Calculated properties

crystal & space group & observed & theory & volume [Å³/atom] \\
\hline
HfSi2 & P2_1/m, No. 11 & HfSi2 (Cmcm): volume = 16.23 Å³/atom (diffraction) & HSE06 & 16.2 \\
Pb6S5Se & C2/m & - & HSE06 & 27.0 \\